First-principles data

We ran DFT-PBEsol on a (100)-oriented film of Ca4 Ge1 S5 (about 9 Å thick, orientation given in the ordered crystal's axes, with cadmium in place of the outermost calcium) and found that its E_vac − E_CBM is 3.9 eV.

We ran DFT-HSE06 on a monoclinic Sb2 Zn1(001) slab (P21/c) (8.6 Å thick layer) and found that its E_vac − E_CBM is 3.7 eV.

We ran GAM on a rhombohedral F6 Ga1 In1(11-20) slab (R-3) (12.9 Å thick layer) and found that its E_vac − E_CBM is 6.1 eV.

When an orthorhombic discandium trisulfide(100) slab (Fddd) (3.7 Å thick layer) is calculated with DFT (LDA), the E_vac − E_CBM is 4.5 eV.

When a monoclinic Br1 F2 Na1 Sn1(010) slab (P21/m) (6.1 Å thick layer) is calculated with DFT-HSE06, the E_vac − E_CBM is 1.5 eV.

We ran DFT-HSE06 on a monoclinic barium bismuth oxyborate(001) slab (C2/m) (12.8 Å thick layer) and found that its E_vac − E_CBM is 1.2 eV.

When a monoclinic Be1 Se1 Te3 Zn3(010) slab (Cm) (8.3 Å thick layer) is calculated with DFT-HSE06, the E_vac − E_CBM is 3.0 eV.

We ran DFT-r2SCAN on an orthorhombic C1 N1 S1 Tl1(010) slab (Pbcm) (13.3 Å thick layer) and found that its E_vac − E_CBM is 3.5 eV.

We ran DFT-PBEsol on a 2D sheet of Hf3 S8 Zr1 and found that its E_vac − E_CBM is 5.3 eV.

We ran rSCAN on a rhombohedral B2 P1 Sb1(11-20) slab (R3m) (10.4 Å thick layer) and found that its E_vac − E_CBM is 4.7 eV.

We ran DFT-HSE06 on a Cl atom occupying a Se lattice site (ClSe) (site 2 of 2) in a sheet of Mo4 S5 Se2 Te1 (1 out of 8) (remark: doubtful) and found that its E_vac − E_CBM is 3.7 eV.

When a tetragonal Bi1 Br1 Ca4 Te2(100) slab (I4/mmm) (12.5 Å thick layer) is calculated with DFT-HSE06, the E_vac − E_CBM is 2.5 eV.

We ran DFT (LDA) on the (001) surface of BaSnF6 (Fm-3m) (13.6 Å film) and found that its E_vac − E_CBM is 3.9 eV.

When a tetragonal Au1 Cl6 Cu1 Rb2(100) slab (I4/mmm) (10.5 Å thick layer) is calculated with DFT-HSE06, the E_vac − E_CBM is 5.0 eV.

We ran DFT-r2SCAN on the (010) surface of Ga3Al2As3Sb2 (Cm) (8.3 Å film) and found that its E_vac − E_CBM is 4.0 eV.

We ran DFT-HSE06 on a cubic Ba1 Hg1 K1 Sb1(110) slab (F-43m) (14.4 Å thick layer) and found that its E_vac − E_CBM is 2.2 eV.

When a Sb atom occupying a S lattice site (SbS) (site 1 of 2) in a sheet of I2 S2 Ti1 (1 out of 12) is calculated with DFT-HSE06 (remark: doubtful), the E_vac − E_CBM is 4.8 eV.

When a tetragonal Be1 Na1 P1(101) slab (P4/nmm) (13.0 Å thick layer) is calculated with DFT-r2SCAN, the E_vac − E_CBM is 3.5 eV.

When a 2D sheet of rhombohedral germanium(II) selenide (R-3m) (2L) is calculated with DFT (LDA), the E_vac − E_CBM is 4.0 eV. When GeSe (Pnma) is measured, the electron affinity is 4.27 eV (ionisation energy less the band gap).

When a 2D sheet of Cr2 Mn1 O8 is calculated with DFT (LDA), the E_vac − E_CBM is 7.4 eV.

When a tetragonal In2 N4 Sc1 Y1(100) slab (I-4m2) (9.4 Å thick layer) is calculated with N12-SX, the E_vac − E_CBM is 2.3 eV.

When an orthorhombic Li1 Na1 Te1(010) slab (Pnma) (9.1 Å thick layer) is calculated with DFT-r2SCAN, the E_vac − E_CBM is 2.1 eV.

We ran r²SCAN+D3(BJ)+SOC on a 2D sheet of monoclinic As1 S2 Sb2 (C2/m) (3L) and found that its E_vac − E_CBM is 3.8 eV.

When a sheet of In6Ga2TeSe7 is calculated with DFT-HSE06 (remark: doubtful), the E_vac − E_CBM is 4.0 eV.